LDA run on calcium manganate (Pnma) finished: computed lowest direct bandgap = 0.66 eV [measured: band gap 1.55 eV (onset of optical conductivity)]
HSE06 run on rubidium chlorate (R3m) finished: computed lowest direct bandgap = 6.66 eV
HSE06 run on LuYF₆ (P-6) finished: computed lowest direct bandgap = 10.70 eV
r2SCANh run on ferroelectric orthorhombic hafnium dioxide finished: computed lowest direct bandgap = 6.10 eV, mass per unit volume = 10.52 g/cm³ [measured: HfO2 (phase not stated): smallest direct gap 5.9 eV, density 10 g/cm³]
HSE06 run on yellow-phase rubidium lead triiodide finished: computed lowest direct bandgap = 3.24 eV
HSE06 run on MgIn₂Po₄ (I-4) finished: computed lowest direct bandgap = 0.90 eV
HSE06 run on barium metaniobate (Pbam) finished: computed lowest direct bandgap = 4.71 eV, mass per unit volume = 5.60 g/cm³, decomposition energy (negative if stable) = -52 meV atom⁻¹ [measured: BaNb2O6 (phase not stated): density 5.44 g/cm³; BaNb2O6 (C2221): band gap 3.77 eV (powder, diffuse reflectance)]
r2SCAN+rVV10 run on AgTcF₇ (P-1) finished: computed lowest direct bandgap = 0.50 eV
HSE06 run on KAs2Te (Pnma) finished: computed lowest direct bandgap = 1.51 eV
HSE06 run on Ba₃Lu₄O₉ (R32) finished: computed lowest direct bandgap = 4.77 eV, mass per unit volume = 8.02 g/cm³, decomposition energy (negative if stable) = 10 meV atom⁻¹ [measured: Ba3Lu4O9 (R3): band gap 5.64 eV (powder, diffuse reflectance)]
HSE06 run on LiTlO₂ (R-3m) finished: computed lowest direct bandgap = 2.18 eV
HSE06 run on strontium dihydroxide (P-3m1) finished: computed lowest direct bandgap = 5.67 eV
HSE06 run on wurtzite CoO (P63mc) finished: computed lowest direct bandgap = 2.22 eV, mass per unit volume = 5.22 g/cm³ [measured: CoO (NaCl structure, Fm-3m): density 6.438 g/cm³]
HSE06 run on Cs₂BaSrI₆ (P2₁/c) finished: computed lowest direct bandgap = 4.85 eV
r2SCAN run on K₂CuOsO₆ (I4/mmm) finished: computed lowest direct bandgap = 1.18 eV
r2SCAN run on NaUOsO₆ (P-31c) finished: computed lowest direct bandgap = 0.95 eV
HSE06 run on NH4Sn2I5 (P31m) finished: computed lowest direct bandgap = 2.16 eV
HSE06 run on stannous chlorophosphate (Ama2) finished: computed lowest direct bandgap = 3.54 eV
HSE06 run on CsPaSe₃ (Cmcm) finished: computed lowest direct bandgap = 2.06 eV
HSE06 run on CdGa₂Te₂Se₂ (C2) finished: computed lowest direct bandgap = 1.92 eV
HSEsol run on BaAg₂SiTe₄ (I-42m) finished: computed lowest direct bandgap = 0.61 eV, mass per unit volume = 5.96 g/cm³
r2SCAN+D4 run on Si₂H₆ClF (Pc) finished: computed lowest direct bandgap = 6.25 eV
HSE06 run on NaNbS₃ (R-3) finished: computed lowest direct bandgap = 2.14 eV
HSE06 run on diamond (carbon) finished: computed lowest direct bandgap = 7.02 eV [measured: smallest direct gap 7.3 eV (diamond)]